First-principles data

Task: estimate the DFT (PBEsol) result for Al5In2AsSb4P2 (Cm).
Answer: mean separation ⟨d⟩ between antimony and its 4 closest neighbors 2.687 Å and mean separation ⟨d⟩ between phosphorus and its 4 closest neighbors 2.470 Å

Q: What does DFT (PBE) give for Ba4Pd8PN3Sb4 (I4mm) (remark: doubtful: it includes the strain energy of another functional's geometry)?
A: The formation energy per atom is -0.2 eV atom⁻¹.

Task: estimate the DFT (PBEsol) result for the neutral Ru vacancy in RuAl intermetallic (R-3m) (32-atom simulation cell, -1.5% equibiaxial strain parallel to (111)).
Answer: average displacement of first-nearest-neighbor atoms away from the defect site -0.006 Å and maximum host-atom displacement Δr_max 0.021 Å

Q: What does HSE06 hybrid DFT give for a slab model of the (010) surface of hafnium zirconium oxide (HfZrO4) (t_film ≈ 7 Å, surface ∥ parent {100}_tet)?
A: The EA is 1.7 eV.

Q: What does DFT (PBEsol) give for a slab model of the (11-20) surface of Ag (ca. 7 Å thick)?
A: The workfunction is 4.4 eV.

Q: What does DFT (PBE) give for neutral As on the Ga site (site 3 of 3) in gallium aluminum arsenide (Ga5AlAs6) (R3) (simulation box of 48 atoms)?
A: The average displacement of first-nearest-neighbor atoms away from the defect site is 0.124 Å and the maximum host-atom displacement Δr_max is 0.129 Å.

Q: What does DFT-LDA give for a sheet of PbBrI (R3m) (3 layers) (remark: doubtful)?
A: The VBM depth below vacuum is 5.9 eV.

Q: What does DFT (PBEsol) give for a (100) slab of rhodium nickel arsenide (RhNiAs) (P4/nmm) (slab thickness = 7.1 Å)?
A: The surface energy per unit area is 1.8 J m⁻².

Task: estimate the DFT-LDA result for a (100) slab of strontium palladium germanide (SrPd2Ge2) (I4/mmm) (slab thickness = 8.7 Å) (remark: doubtful: it includes the strain energy of another functional's geometry).
Answer: surface energy per unit area 1.1 J m⁻²

Q: What does rev-vdW-DF2 give for a (100) slab of lanthanum ruthenium silicide (LaRuSi3) (I4mm) (slab thickness = 4.3 Å)?
A: The workfunction is 4.3 eV.

Task: estimate the DFT (PBE) result for the (010) surface of Ga3As2Sb (Imm2) (12.6 Å film).
Answer: avg. NN distance r_NN 2.526 Å, distance between the top and bottom atomic planes of the slab 10.97 Å and minimum atomic pair distance r_min 2.497 Å

Q: What does PET-MAD-S 1.6+D3(BJ) (machine-learned potential) give for gallium sulfide (GaS) (R3m)?
A: The cell volume per atom is 21 Å³/atom.
In experiments on GaS (P63/mmc), the volume is 21.57 Å³/atom (diffraction).

Task: estimate the rev-vdW-DF2 result for FeB-type TiSi (Pnma) (remark: doubtful: it includes the strain energy of another functional's geometry).
Answer: formation energy per atom -0.7 eV atom⁻¹
As measured, it has a formation enthalpy of -145 kJ/mol, or -0.752 eV/atom (direct reaction calorimetry).

Task: estimate the DFT (PBE) result for MoRu3 intermetallic (Fm-3m).
Answer: electronic DOS in a window of about ±0.4 eV centered on the Fermi energy 1.568 states/eV per atom, spin polarization near the Fermi level -6.26 % and maximum local spin moment 1.021 μ_B

Task: estimate the DFT (PBEsol) result for a slab model of the (110) surface of Co2GaAl intermetallic (thickness of about 8 Å, with substitution of the outermost Al by Sn).
Answer: electronic DOS in a window of about ±0.2 eV centered on the Fermi energy 0.571 states/eV per atom

Task: estimate the DFT (PBEsol) result for Nb3Mo3Al2 (Pmm2).
Answer: bulk modulus B_0 204 GPa

Task: estimate the PBE+D3(BJ) result for a freestanding sheet of tungsten rhenium selenide (WReSe4) (Cm) (2-layer slab).
Answer: cleavage energy E_cl 0.6 J m⁻²

Task: estimate the DFT (PBE) result for a (11-20) slab of Tl3Cl2I (P-6m2) (slab thickness = 6.9 Å).
Answer: surface energy per unit area 0.1 J m⁻²

Q: What does DFT (PBEsol) give for a (010) slab of yttrium scandium nitride (YScN2) (C2/m) (slab thickness = 6.6 Å)?
A: The EA is 2.2 eV.

Task: estimate the r2SCAN meta-GGA result for C substituting for N (site 3 of 3) in Ga5AlN6 (P31m) (16.7% C).
Answer: calculated max. energy gap near E_F 2.620 eV and calculated HOMO-LUMO gap 0.000 eV

Task: estimate the DFT (PBEsol) result for a (111) slab of L12 NiFe3 (slab thickness = 10.0 Å).
Answer: net spin moment 1.9 Bohr magnetons per atom

Task: estimate the DFT-LDA result for a (001) slab of eta-Sn4Au (Ccce) (slab thickness = 6.7 Å).
Answer: calculated band-gap energy 0.0 eV

Task: estimate the DFT (PBE) result for the neutral Al vacancy (site 4 of 7) in Al13Os4 intermetallic (P-1) (supercell size: 34 atoms, chemical potential limit: Os-rich).
Answer: E_form 0.8 eV

Task: estimate the DFT-LDA result for the (001) surface of B20 NiSi (P213) (11.2 Å film) (remark: doubtful: it includes the strain energy of another functional's geometry).
Answer: surface energy per unit area 1.2 J m⁻²